PBE+U run on rhombohedral MgZnSi2O6 in #146 finished: calculated band gap = 4.14 eV
rev-vdW-DF2 run on monoclinic Zr2WTiSe8 in #10, 2D slab, 1-layer slab finished: calculated band gap = 0.00 eV
PBE+rVV10L run on rhombohedral InAlPAs(11-20) in #160, 4.0 Å thick film finished: calculated band gap = 1.86 eV
LDA+U run on Zn4SO3 in P-43m finished: calculated band gap = 0.56 eV
PBE0@PBE run on GeO2, (101) film, about 7 Å thick, with Se for the outermost O finished: calculated band gap = 2.01 eV
GGA-PBE run on rhombohedral Cd3In(10-10) in #166, 4.8 Å thick film finished: calculated band gap = 0.00 eV
HSE03 run on ZrO2 in P42/nmc finished: calculated band gap = 5.44 eV [experimental value: band gap = 5.8 eV (tetragonal)]
r2SCANh run on HfSiO4 in Cmmm, (010) surface, 6.5 Å film finished: calculated band gap = 3.53 eV [experimental value: bulk HfSiO4 (amorphous): band gap = 6.0 eV]
LDA run on rhombohedral KCrS2(11-20) in #166, 3.6 Å thick film finished: calculated band gap = 0.00 eV
LAK run on SiO2, (0001) slab, thickness ≈ 7 Å, Se substituted for the outermost O finished: calculated band gap = 2.92 eV
GGA-PBE run on trigonal Te in P3121, (0001) surface, 6.0 Å film finished: calculated band gap = 0.46 eV [experimental value: bulk Te (P3121): band gap = 0.34 eV (direct)]
HSE06@PBE run on orthorhombic HfO2(001) in #61, 10.1 Å thick film finished: calculated band gap = 5.00 eV [experimental value: bulk HfO2 (phase not stated): band gap = 5.6 eV]
GGA-PBEsol run on monoclinic Ga3P2As(010) in #8, 17.5 Å thick film finished: calculated band gap = 0.89 eV
B3LYP run on LiH in Fm-3m finished: calculated band gap = 4.80 eV
PBE+rVV10L run on tetragonal TaTiP2 in #123 finished: calculated band gap = 0.00 eV
LDA run on orthorhombic SnSiO4 in #65 finished: calculated band gap = 2.11 eV
HSE06@PBE run on orthorhombic Ta2O5(010) in #65, 19.5 Å thick film finished: calculated band gap = 2.78 eV [experimental value: bulk Ta2O5 (phase not stated): band gap = 4.0 eV]
GGA-PBE run on güggenite (MgCu2O3), (100) facet, 8.1 Å thick film (remark: doubtful: the gap is so narrow that the bands may be crossed or inverted) finished: calculated band gap = 0.14 eV [experimental value: bulk MgCu2O3 (Pmmn): band gap = 1.0 eV]
GGA-PBE run on tetragonal Zr3CN2 in #139 finished: calculated band gap = 0.00 eV
PBE0 run on tetragonal AlGaSb2 in #115 finished: calculated band gap = 1.78 eV
PBE+D3(BJ) run on trigonal HfSSe in #156, 2D slab, 4L finished: calculated band gap = 0.58 eV
rVV10 run on monoclinic ZrSnS4 in #10, 2D slab, 3L (remark: doubtful: the gap is so narrow that the bands may be crossed or inverted) finished: calculated band gap = 0.07 eV
GGA-PBE run on GeSiO4 in I41md, (110) surface, 8.6 Å film finished: calculated band gap = 3.00 eV
GGA-PBE run on monoclinic GaAl2N3 in #8 finished: calculated band gap = 3.18 eV [experimental value: GaAl2N3 (alloy, P63mc): band gap = 4.87 eV (film, optical transmittance and reflectance)]
LDA run on rhombohedral Y4Ti3SnO14 in #166 finished: calculated band gap = 2.92 eV
rev-vdW-DF2 run on orthorhombic MgCl2 in #51, 2D slab, 3L finished: calculated band gap = 4.31 eV [experimental value: bulk MgCl2 (R-3m): band gap = 9.2 eV]
r2SCAN+rVV10 run on wolframite InTaO4(001) in #13, 10.4 Å thick film finished: calculated band gap = 3.33 eV
PBE0@PBE run on Al2PSb in R3m, (11-20) surface, 8.3 Å film finished: calculated band gap = 2.16 eV
revPBE run on trigonal NiTeSe(11-20) in #156, 7.4 Å thick film finished: calculated band gap = 0.00 eV
HSE06@PBE run on monoclinic Li4SiGeO6 in #8 finished: calculated band gap = 6.09 eV
rVV10 run on CaLaCd2, (110) slab, around 11 Å in thickness finished: calculated band gap = 0.00 eV
GGA-PBE run on β-Cu2HgI4 in I-42m, (101) surface, 5.6 Å film finished: calculated band gap = 1.25 eV [experimental value: Cu2HgI4 (I-42m): band gap = 1.96 eV (film, optical measurement)]